{"formula": "orthorhombic Nb₃Ru₅Co₄", "sg": "Pmmm", "xc": "r²SCAN", "lattice parameter along the a axis [Å]": 3.757, "lattice parameter b [Å]": 3.778, "unit-cell parameter c [Å]": 11.25, "density ρ [g/cm³]": 10.60, "average distance from each atom to its closest neighbor [Å]": 2.636}
{"formula": "BiTeS", "sg": "C2/m", "case": "+2% biaxial strain in the (001) plane", "xc": "GGA-PBEsol", "lattice parameter along the a axis [Å]": 15.12, "lattice parameter b [Å]": 4.351, "unit-cell parameter c [Å]": 5.672, "density ρ [g/cm³]": 6.627, "average distance from each atom to its closest neighbor [Å]": 2.714, "minimum first-shell coordination distance d_min of S [Å]": 2.621}
{"formula": "HfFeNi6", "sg": "P4/mmm", "case": "+2% uniaxial strain along [001]", "xc": "GGA-PBEsol", "lattice parameter along the a axis [Å]": 5.062, "unit-cell parameter c [Å]": 3.624, "density ρ [g/cm³]": 10.49, "average distance from each atom to its closest neighbor [Å]": 2.475, "minimum first-shell coordination distance d_min of Hf [Å]": 2.531, "longest Hf bond length in the first coordination shell [Å]": 2.599}
{"formula": "Ta2CrFeRu2", "sg": "C2/m", "case": "+3% uniaxial strain along [100]", "xc": "r²SCAN", "remark": "doubtful", "lattice parameter along the a axis [Å]": 8.677, "lattice parameter b [Å]": 5.140, "unit-cell parameter c [Å]": 4.839, "density ρ [g/cm³]": 12.62, "average distance from each atom to its closest neighbor [Å]": 2.586, "minimum first-shell coordination distance d_min of Ta [Å]": 2.850}
{"formula": "CdHgSSe", "sg": "P3m1", "case": "-1.6% biaxial strain in the (0001) plane", "xc": "r²SCAN", "lattice parameter along the a axis [Å]": 4.201, "unit-cell parameter c [Å]": 7.079, "density ρ [g/cm³]": 6.508, "average distance from each atom to its closest neighbor [Å]": 2.577, "minimum first-shell coordination distance d_min of S [Å]": 2.552, "longest S bond length in the first coordination shell [Å]": 2.556}
{"formula": "Cd4ZnSe5", "sg": "I-4", "xc": "HSE", "lattice parameter along the a axis [Å]": 9.566, "unit-cell parameter c [Å]": 6.057, "density ρ [g/cm³]": 5.452, "average distance from each atom to its closest neighbor [Å]": 2.566}
{"formula": "trigonal InAl₃SbAs₃", "sg": "P3m1", "case": "under biaxial strain of -2% in the (0001) plane", "xc": "HSE", "lattice parameter along the a axis [Å]": 4.081, "unit-cell parameter c [Å]": 13.84, "density ρ [g/cm³]": 4.511, "average distance from each atom to its closest neighbor [Å]": 2.489, "minimum first-shell coordination distance d_min of In [Å]": 2.570, "longest In bond length in the first coordination shell [Å]": 2.801}
{"formula": "Li4In2Al2Se3S5", "sg": "P1", "xc": "GGA-PBEsol", "lattice parameter along the a axis [Å]": 6.748, "lattice parameter b [Å]": 6.765, "unit-cell parameter c [Å]": 8.098, "density ρ [g/cm³]": 3.321, "average distance from each atom to its closest neighbor [Å]": 2.354, "minimum first-shell coordination distance d_min of Al [Å]": 2.259}
{"formula": "trigonal MgAl₂SnO₆", "sg": "P3̄m1", "xc": "r2SCAN+D3(BJ)", "lattice parameter along the a axis [Å]": 3.079, "unit-cell parameter c [Å]": 13.43, "density ρ [g/cm³]": 4.414, "average distance from each atom to its closest neighbor [Å]": 1.874}
{"formula": "orthorhombic Ti₅C₂N₃", "sg": "Immm", "case": "under biaxial strain of +3% in the (001) plane", "xc": "r²SCAN", "lattice parameter along the a axis [Å]": 3.110, "lattice parameter b [Å]": 4.396, "unit-cell parameter c [Å]": 14.90, "density ρ [g/cm³]": 4.979, "average distance from each atom to its closest neighbor [Å]": 2.138, "minimum first-shell coordination distance d_min of Ti [Å]": 2.127}
{"formula": "hexagonal Mn₄AuC₂As", "sg": "P6̄m2", "xc": "r²SCAN", "lattice parameter along the a axis [Å]": 2.990, "unit-cell parameter c [Å]": 12.20, "density ρ [g/cm³]": 9.071, "average distance from each atom to its closest neighbor [Å]": 2.169}
{"formula": "orthorhombic Ga₂Al₂AsSb₃", "sg": "Pmm2", "case": "Pmm2 site ordering", "xc": "HSE", "lattice parameter along the a axis [Å]": 4.270, "lattice parameter b [Å]": 8.541, "unit-cell parameter c [Å]": 6.027, "density ρ [g/cm³]": 4.787, "average distance from each atom to its closest neighbor [Å]": 2.565}
{"formula": "hexagonal molybdenum phosphide", "sg": "P6₃/mmc", "xc": "r²SCAN", "lattice parameter along the a axis [Å]": 3.230, "unit-cell parameter c [Å]": 6.399, "density ρ [g/cm³]": 7.290, "average distance from each atom to its closest neighbor [Å]": 2.457, "minimum first-shell coordination distance d_min of Mo [Å]": 2.457, "longest Mo bond length in the first coordination shell [Å]": 2.457, "observed": "MoP (hexagonal, P-6m2): density = 7.34 g/cm³ (298 K)"}
{"formula": "defect chalcopyrite manganese gallium selenide", "case": "ε_[001] = -0.5%, uniaxial", "xc": "HSE", "lattice parameter along the a axis [Å]": 5.756, "unit-cell parameter c [Å]": 10.80, "density ρ [g/cm³]": 4.737, "average distance from each atom to its closest neighbor [Å]": 2.442, "minimum first-shell coordination distance d_min of Ga [Å]": 2.421, "longest Ga bond length in the first coordination shell [Å]": 2.422, "observed": "unstrained MnGa2Se4 (defect chalcopyrite, I-4): a = 5.677, c = 10.761 Å"}
{"formula": "H2TeNF5", "sg": "P21", "xc": "r2SCAN+D3(BJ)", "lattice parameter along the a axis [Å]": 5.085, "lattice parameter b [Å]": 8.734, "unit-cell parameter c [Å]": 5.102, "density ρ [g/cm³]": 3.780, "average distance from each atom to its closest neighbor [Å]": 1.580, "β angle of the conventional unit cell [deg]": 112.3, "observed": "a = 5.163, b = 9.083, c = 5.262 Å (single crystal, 160 K, single-crystal X-ray diffraction, on the paper's own axes)"}
{"formula": "hexagonal niobium ditelluride", "sg": "P6̄m2", "xc": "r2SCAN+D3(BJ)", "lattice parameter along the a axis [Å]": 3.688, "unit-cell parameter c [Å]": 27.14, "density ρ [g/cm³]": 7.231, "average distance from each atom to its closest neighbor [Å]": 2.795, "minimum first-shell coordination distance d_min of Te [Å]": 2.788, "longest Te bond length in the first coordination shell [Å]": 2.802, "observed": "NbTe2 (hexagonal): density = 7.6 g/cm³ (298 K)"}
{"formula": "monoclinic Ga₂Al₃N₅", "sg": "C2/m", "xc": "HSE", "lattice parameter along the a axis [Å]": 9.192, "lattice parameter b [Å]": 4.104, "unit-cell parameter c [Å]": 6.497, "density ρ [g/cm³]": 5.562, "average distance from each atom to its closest neighbor [Å]": 2.026, "β angle of the conventional unit cell [deg]": 135.0}
{"formula": "beta-indium monoselenide", "sg": "P6₃/mmc", "case": "under biaxial strain of +2% in the (0001) plane", "xc": "r2SCAN+D3(BJ)", "lattice parameter along the a axis [Å]": 4.101, "unit-cell parameter c [Å]": 16.73, "density ρ [g/cm³]": 5.282, "average distance from each atom to its closest neighbor [Å]": 2.664, "minimum first-shell coordination distance d_min of In [Å]": 2.664, "longest In bond length in the first coordination shell [Å]": 2.791, "observed": "unstrained InSe (P63/mmc): a = 4, c = 16.62 Å (powder, X-ray diffraction); unstrained InSe (hexagonal, P63/mmc): density = 5.55 g/cm³"}
{"formula": "orthorhombic Cd₄MgHgSe₄Te₂", "sg": "Pmm2", "case": "pressurized to 4.5 GPa", "xc": "HSE", "lattice parameter along the a axis [Å]": 4.332, "lattice parameter b [Å]": 4.334, "unit-cell parameter c [Å]": 18.08, "density ρ [g/cm³]": 6.093, "average distance from each atom to its closest neighbor [Å]": 2.611, "minimum first-shell coordination distance d_min of Cd [Å]": 2.601}
{"formula": "cubic Ba₂BiTaO₆", "sg": "Fm3̄m", "case": "pressurized to 5 GPa", "xc": "HSE", "lattice parameter along the a axis [Å]": 8.498, "density ρ [g/cm³]": 8.231, "average distance from each atom to its closest neighbor [Å]": 2.208, "minimum first-shell coordination distance d_min of Ta [Å]": 1.969, "longest Ta bond length in the first coordination shell [Å]": 1.969, "(V − V0)/V0 [%]": -3.236}
{"formula": "tetragonal ScTa₂Ga₄", "sg": "I4/mmm", "case": "under biaxial strain of -0.75% in the (001) plane", "xc": "r²SCAN", "lattice parameter along the a axis [Å]": 6.550, "unit-cell parameter c [Å]": 5.519, "density ρ [g/cm³]": 9.618, "average distance from each atom to its closest neighbor [Å]": 2.666, "minimum first-shell coordination distance d_min of Ga [Å]": 2.597, "longest Ga bond length in the first coordination shell [Å]": 2.921}
{"formula": "manganese aluminum boride MAB phase", "sg": "Cmmm", "case": "under biaxial strain of -1.2% in the (001) plane", "xc": "r²SCAN", "lattice parameter along the a axis [Å]": 2.834, "lattice parameter b [Å]": 10.91, "unit-cell parameter c [Å]": 2.829, "density ρ [g/cm³]": 6.019, "average distance from each atom to its closest neighbor [Å]": 1.979, "minimum first-shell coordination distance d_min of B [Å]": 1.725, "observed": "Mn2AlB2 (orthorhombic Fe2AlB2-type MAB phase, Cmmm): a = 2.919, b = 11.06, c = 2.901 Å (ceramic, XRD Rietveld refinement, on the paper's own axes)"}
{"formula": "trigonal BeCdHgSe₃", "sg": "P3m1", "case": "under biaxial strain of +0.5% in the (0001) plane", "xc": "HSE", "lattice parameter along the a axis [Å]": 4.130, "unit-cell parameter c [Å]": 10.23, "density ρ [g/cm³]": 6.140, "average distance from each atom to its closest neighbor [Å]": 2.445, "minimum first-shell coordination distance d_min of Se [Å]": 2.183, "longest Se bond length in the first coordination shell [Å]": 2.637}
{"formula": "Ag2Cu5", "sg": "I4/mmm", "case": "started as I4/mmm", "xc": "r²SCAN", "lattice parameter along the a axis [Å]": 2.785, "unit-cell parameter c [Å]": 23.71, "density ρ [g/cm³]": 9.631, "average distance from each atom to its closest neighbor [Å]": 2.537, "minimum pair distance r_min around Ag sites [Å]": 2.709}
{"formula": "monoclinic Lu₆O₃N₂", "sg": "C2/m", "case": "under biaxial strain of -1.5% in the (100) plane", "xc": "r²SCAN", "lattice parameter along the a axis [Å]": 5.815, "lattice parameter b [Å]": 9.832, "unit-cell parameter c [Å]": 5.679, "density ρ [g/cm³]": 12.18, "average distance from each atom to its closest neighbor [Å]": 2.295, "minimum first-shell coordination distance d_min of Lu [Å]": 2.276}
{"formula": "Ir2InB", "sg": "Cmcm", "case": "-0.5% uniaxial strain along [010]", "xc": "r²SCAN", "lattice parameter along the a axis [Å]": 2.930, "lattice parameter b [Å]": 13.04, "unit-cell parameter c [Å]": 5.777, "density ρ [g/cm³]": 15.35, "average distance from each atom to its closest neighbor [Å]": 2.361, "minimum first-shell coordination distance d_min of In [Å]": 2.864}
{"formula": "tetragonal Ta₅Cr₄", "sg": "I4/mmm", "case": "under biaxial strain of -3% in the (110) plane", "xc": "r²SCAN", "lattice parameter along the a axis [Å]": 9.394, "unit-cell parameter c [Å]": 3.001, "density ρ [g/cm³]": 13.98, "average distance from each atom to its closest neighbor [Å]": 2.541, "minimum first-shell coordination distance d_min of Cr [Å]": 2.482, "longest Cr bond length in the first coordination shell [Å]": 3.230}
{"formula": "monoclinic Sr₂Mg₂AgAu₃Zn₂", "sg": "C2", "xc": "r²SCAN", "lattice parameter along the a axis [Å]": 6.030, "lattice parameter b [Å]": 12.31, "unit-cell parameter c [Å]": 6.044, "density ρ [g/cm³]": 7.813, "average distance from each atom to its closest neighbor [Å]": 2.761, "β angle of the conventional unit cell [deg]": 93.92}
{"formula": "orthorhombic cesium lead bromide", "case": "ε_[010] = -2.4%, uniaxial", "xc": "r²SCAN", "lattice parameter along the a axis [Å]": 9.982, "lattice parameter b [Å]": 4.499, "unit-cell parameter c [Å]": 17.01, "density ρ [g/cm³]": 5.040, "average distance from each atom to its closest neighbor [Å]": 3.110, "minimum first-shell coordination distance d_min of Br [Å]": 2.869, "observed": "CsPbBr3 (perovskite, Pnma): a = 5.874 Å (on the paper's own axes); unstrained CsPbBr3 (orthorhombic, Pnma): density = 4.87 g/cm³ (300 K)"}
{"formula": "orthorhombic Pt₅Ag₃", "sg": "Amm2", "case": "under biaxial strain of +0.5% in the (001) plane", "xc": "r²SCAN", "lattice parameter along the a axis [Å]": 2.789, "lattice parameter b [Å]": 16.22, "unit-cell parameter c [Å]": 5.641, "density ρ [g/cm³]": 16.91, "average distance from each atom to its closest neighbor [Å]": 2.750, "minimum first-shell coordination distance d_min of Ag [Å]": 2.719}
{"formula": "Sr3TiFe2O9", "sg": "P4/mmm", "xc": "r²SCAN", "lattice parameter along the a axis [Å]": 3.865, "unit-cell parameter c [Å]": 11.58, "density ρ [g/cm³]": 5.436, "average distance from each atom to its closest neighbor [Å]": 2.081, "minimum first-shell coordination distance d_min of Ti [Å]": 1.933, "longest Ti bond length in the first coordination shell [Å]": 1.967}
{"formula": "orthorhombic InGa₄P₄Sb", "sg": "Imm2", "case": "under biaxial strain of -2% in the (001) plane", "xc": "HSE", "lattice parameter along the a axis [Å]": 3.910, "lattice parameter b [Å]": 19.82, "unit-cell parameter c [Å]": 5.748, "density ρ [g/cm³]": 4.768, "average distance from each atom to its closest neighbor [Å]": 2.397, "minimum first-shell coordination distance d_min of Sb [Å]": 2.595}